Calculated properties

Calculations on TiSnPtS₆ in No. 156 (-0.8% biaxial strain parallel to (0001)) with hybrid DFT (HSE06) yield a calculated band gap of 1.00 eV. When unstrained InVO4 (Cmcm) is measured, the volume is 13.53 Å³/atom (diffraction). With CHGNet 0.3.0 (machine-learned potential), we obtain for wolframite-type InVO4 in P2/c (-1% biaxial strain in the (100) plane) a volume of 11.4 Å³/atom. With SG4, we obtain for Ti₃Ru₂Cu in No. 123 a formation energy of -0.50 eV/atom. Calculations on Cd₄ZnS₄Te in No. 44 with WC (remark: doubtful) yield a hole mass (harmonic mean over directions) of 0.518 m_e. Calculations on Li₄CuBr₅ in No. 160 (uniaxial strain ε = +1% along [112̄0]) with DFT (PBEsol) yield a volume of 23.8 Å³/atom. Calculations on Li3SeH in Pm-3m (-0.5% biaxial strain in the (111) plane) with DD-RSH-CAM yield a calculated smallest direct gap of 5.644 eV. Calculations on HfSnS₂Se₂ in No. 10 with rev-vdW-DF2 yield a bulk modulus of 34 GPa. With TPSS, we obtain for Cs₂Zn₂AsP in No. 187 a volume of 29.6 Å³/atom. Calculations on TaNb₂MoCo₈ in No. 156 with AM05 (remark: doubtful: it includes the strain energy of another functional's geometry) yield a formation energy of -0.12 eV/atom. Calculations on Ag2CaBr4 in C2/m with DFT (PBEsol) yield an elastic Debye temperature of 127.5 K. With DFT (r2SCAN), we obtain for Sc₂Bi₂TeSe in No. 99 (+1% biaxial strain parallel to (100)) a lattice constant c of 8.819 Å, a density of 7.450 g/cm³, a mean distance to the nearest neighbour of 2.911 Å, a shortest distance from Te to its first shell of neighbours of 2.895 Å, a longest distance from Te to its first shell of neighbours of 3.081 Å and a strain normal to the (100) plane of -0.865 %. Calculations on SrLaAu₄Sn₄ in No. 99 with DFT (r2SCAN) yield a volume of 24.9 Å³/atom.